DFT results

| Crystal | Space group | Case | Method | Remark | Result | measured |
|---|---|---|---|---|---|---|
| orthorhombic Ag3PS4 (silver tetrathiophosphate) | Pmn21 | - | r2SCANh | - | magnetic moment 0.00 μB per atom | - |
| cubic HeAl2F6 | Fd-3m | - | DFT (r2SCAN) | - | formation energy -3.42 eV per atom | - |
| tetragonal LuHO (lutetium oxyhydride) | P4/nmm | - | hybrid DFT (HSE06) | - | calculated least direct gap 4.36 eV; density 8.25 g/cm³; energy above competing phases 132 meV/atom | - |
| Rb2LiRhBr6 | Pnnm | - | hybrid DFT (HSE06) | - | calculated band gap 2.95 eV | - |
| CsCl-type uranium monobismuthide | - | - | DFT (PBE) | - | volume 28.2 Å³ per atom | UBi (Fm-3m): volume = 32.22 Å³/atom (diffraction) |
| Cs2NiO3 | C2/m | - | r2SCAN+U | - | volume 21.9 Å³ per atom | - |
| hexagonal PrRu3B2 | P6/mmm | - | DFT (r2SCAN) | 4f moments left out | magnetic moment 0.00 μB per atom | - |
| monoclinic PaSe2Cl | P21/m | - | optB86b-vdW | - | volume 25.3 Å³ per atom | - |
| orthorhombic perovskite NaVF3 | - | - | r2SCAN+U | - | magnetic moment 0.00 μB per atom | - |
| tetragonal PbBr2 (lead(II) bromide) | P42/mnm | - | r2SCAN+rVV10 | - | magnetic moment 0.00 μB per atom | - |
| tetragonal La3NiBi4Te2 | P4/nmm | - | DFT (r2SCAN) | - | volume 30.5 Å³ per atom | - |
| hexagonal NaHgAs | P63/mmc | - | DFT (r2SCAN) | - | magnetic moment 0.00 μB per atom | - |
| monoclinic CsRhO2 | C2/m | - | DFT (r2SCAN) | - | largest atomic moment 0.48 μB; magnetisation 0.12 T | - |
| Eu3BrCl5 | P3m1 | - | DFT (r2SCAN) | - | magnetic moment 2.33 μB per atom | - |
| YZr3C3N | P4/mmm | - | DFT (r2SCAN) | - | bulk modulus 210 GPa | - |
| tetragonal Pd2PtGa | P4/mbm | - | DFT (r2SCAN) | - | magnetic moment 0.00 μB per atom | - |
| Na3BO3 | Cc | - | a learned potential, on a structure that the potential relaxed and DFT didn't | - | volume by a learned potential, on a structure that it relaxed and DFT didn't 11.81 Å³ per atom; formation energy by a learned potential, on a structure that it relaxed and DFT didn't -2.187 eV per atom; energy above rivals by a learned potential, on a structure that it relaxed and DFT didn't 43 meV per atom | Na3BO3 (P21/c): volume = 12.18 Å³/atom (diffraction) |
| tetragonal BiPdO2Br | I4mm | - | r2SCANh | - | magnetic moment 0.00 μB per atom | - |
| ThAu2In | Fm-3m | - | DFT (PBEsol) | - | magnetic moment 0.00 μB per atom | - |
| tetragonal TaCo2B4 | P42/mmc | - | DFT (r2SCAN) | - | shear modulus 211 GPa; Young's modulus 518 GPa | - |
| RbGeCl3 | R3c | - | DFT (r2SCAN) | - | electronic permittivity by r2SCAN 3.89 | - |
| hexagonal Co2As (dicobalt arsenide) | P-62m | - | DFT (PBE) | - | formation energy -0.10 eV per atom | Co2As (phase not stated): formation enthalpy = -13.5 kcal/mol (298 K) |
| Na3Li3Al2P4 | Pmm2 | - | hybrid DFT (HSE06) | - | calculated band gap 2.06 eV | - |
| CsTlPb | Cm | no spin | DFT (r2SCAN) | - | formation energy -0.21 eV per atom | - |
| LiFe2F6 | P321 | - | r2SCAN+U | - | magnetic moment 0.63 μB per atom | - |
| triclinic C5H3NCl4 | P1 | treated as non-magnetic | r2SCAN+D4 | - | formation energy -0.07 eV per atom | - |
| chalcopyrite copper iron sulfide | - | transition: Néel | r2SCAN fit to orders | - | Curie-Weiss temperature by the fit to orders -1741 K | - |
| infinite-layer SrFeO2 | - | start: r²SCAN | spin-polarised G₀W₀@r2SCAN | - | margin from the conduction edge up to the lowest empty d level by G0W0 from r2SCAN 1.66 eV | - |
| NbOs2Ir | Cmcm | no spin | DFT (r2SCAN) | - | formation energy -0.31 eV per atom | - |
| Ca2MnSbO6 | P21/c | - | DFT (PBE) | - | volume 11.9 Å³ per atom | - |
| orthorhombic Cs2TlTaS4 | Cmc21 | - | DFT (r2SCAN) | - | formation energy -1.27 eV per atom | - |
| TiN2 | I4/mcm | - | DFT (r2SCAN) | - | density 5.10 g/cm³; cohesive energy 5.66 eV/atom; states at Fermi level 0.13 per eV per atom | - |